Computed values

With r2SCAN, we obtain for ZnHg15Ag8GdB7Se32 (space group P-4) a formation energy of -0.3 eV/atom.

With r2SCAN, we obtain for intermetallic Sc2Hf4Re9Al3 (space group R-3m) a formation energy of -0.5 eV/atom.

Calculations on GaCu15B16Se16S16 (space group P1) with r2SCANh yield a net magnetic moment of 0.0 μB/atom.

With r2SCAN, we obtain for Y8P3S4 (space group C2/m) a net magnetic moment of 0.0 μB/atom.

With r2SCAN, we obtain for the AlSi2C2N(310) surface (space group Cmc2_1) an ionization energy of 5.5 eV.

With r2SCAN+rVV10, we obtain for Sr5Ti4NbN10 (strontium titanium niobium nitride) (space group P4/n) a bulk modulus of 135 GPa.

Calculations on Cs2InGaF6 (cesium indium gallium fluoride) (space group R3) with r2SCAN yield a volume of 21 Å³/atom.

With r2SCAN, we obtain for Al5Pt4Ir8Sc9CsTe2 (space group Pmmm) a shear modulus of 50 GPa and a Young's modulus of 124 GPa.

Calculations on PdMg7Ag16Si8Se32 (space group P-42m) with HSEsol yield a volume of 24 Å³/atom.

With r2SCAN, we obtain for LaRuAl4Si2 (lanthanum ruthenium aluminum silicide) (space group P4/mmm) a formation energy of -0.6 eV/atom.

With r2SCAN, we obtain for LuBiSc2B4O12 (space group P1) a formation energy of -3.0 eV/atom.

Calculations on Nd5NSe4 (space group C2/m) with r2SCAN yield a bulk modulus of 81 GPa.

Calculations on the RuY12Ge8Si3(001) surface (space group Amm2) with r2SCAN (remark: on the second side of (001), next to Ru and Y) yield a barrier to splitting adsorbed N2 in r2SCAN of 1.13 eV and an energy of N2's fragments side by side in r2SCAN of -2.00 eV.

Calculations on Sc4Hf7N12 (scandium hafnium nitride) (space group C2/m) with r2SCAN yield a density of 9.69 g/cm³, an energy above competing phases of 25 meV/atom, a cohesive energy of 7.15 eV/atom and a states at Fermi level of 0.18 per eV per atom.

Calculations on the As2Se2S(40-1) surface (space group C2/m) with r2SCAN+rVV10 yield a surface energy of 0.3 J/m2.

With r2SCAN, we obtain for the BeAg2SiTe4(102) surface (space group I-4) a surface energy of 0.4 J/m2.

Calculations on the (10-14) facet of NaInTe2 (sodium indium telluride) (space group R-3m) with r2SCAN+rVV10 yield an ionization energy of 5.1 eV.

With r2SCAN+U+rVV10, we obtain for magnesium ferrite (MgFe2O4) (space group R-3m) a shear modulus of 48.9 GPa and a Young's modulus of 132 GPa. When MgFe2O4 (alloy, Fd-3m) is measured, the shear modulus is 80.1 GPa (ultrasonics at 300 MPa).

With r2SCAN, we obtain for Ge2TeSe (space group P2/m) a density of 5.30 g/cm³, an energy above competing phases of 9 meV/atom and a cohesive energy of 3.28 eV/atom.

Calculations on Al17O21N3 (space group Cm) with r2SCAN+rVV10 yield a formation energy of -3.1 eV/atom.

With r2SCAN, we obtain for Fe2CoNiAs8 (iron cobalt nickel arsenide) (space group P-1) a largest atomic moment of 1.17 μB, a magnetisation of 0.02 T, a size of the spin polarisation at Fermi level of 20 % and a lead of parallel spins over the best other order of -16 meV per magnetic atom.

With NEVPT2, we obtain for Mg2ZnTe3O12 (space group C2/m) an energy of Ni²⁺'s ³T2 band of 0.65 eV, an energy of Ni²⁺'s ³T1(F) band of 1.14 eV and an energy of Ni²⁺'s ³T1(P) band of 2.88 eV.

Calculations on TmTi31C32 (thulium titanium carbide) (space group C2/m) with r2SCAN yield a density of 5.15 g/cm³, an energy above competing phases of 26 meV/atom and a states at Fermi level of 0.12 per eV per atom.

With r2SCAN+rVV10, we obtain for CsScSe2 (cesium scandium selenide) (space group R-3m) a formation energy of -1.9 eV/atom.

Calculations on Ti10Sn2C9 (space group P-3m1) with r2SCAN yield a density of 5.59 g/cm³, a cohesive energy of 6.67 eV/atom and a states at Fermi level of 0.301 per eV per atom.

Calculations on Zr2MoCN (space group P4/nmm) with r2SCAN yield a volume of 13 Å³/atom.

Calculations on intermetallic CeNiCu (space group Pnma) with PBEsol yield a bulk modulus of 105 GPa.

With r2SCAN, we obtain for W6Nb4Ta14GeS3 (space group P4mm) a formation energy of -0.3 eV/atom.

Calculations on CsK7Si8 (cesium potassium silicide) (space group Pa-3) with r2SCAN+rVV10 yield a density of 1.96 g/cm³, an energy above competing phases of 40 meV/atom and a cohesive energy of 2.97 eV/atom.

With RPBE, we obtain for the Bi6NiY5La2SrS2(10-116) surface (space group R3m) an adsorption energy of whole H2 in RPBE of -0.34 eV.

Calculations on Ca4Ta2O9 (space group P3c1) with HSE06 yield a calculated band gap of 5.6 eV.

Calculations on Mg3Te2I2 (space group R-3m) with r2SCAN yield a net magnetic moment of 0.0 μB/atom.